Calculated properties

* hcp Fe: EAM (force field) volume per atom 12 A^3/atom [experiment: Fe (Im-3m): volume = 11.64 Å³/atom (10 K, diffraction)]
* Ni7Sb (Fm-3m): DFT (PBEsol) calculated bandgap energy 0.0 eV
* CuInGa4Se8 (P-42m): DFT (PBEsol) E_f -0.5 eV atom⁻¹
* Sc3ZrNi2 (P4/mmm): DFT (PBEsol) volume per atom 18 A^3/atom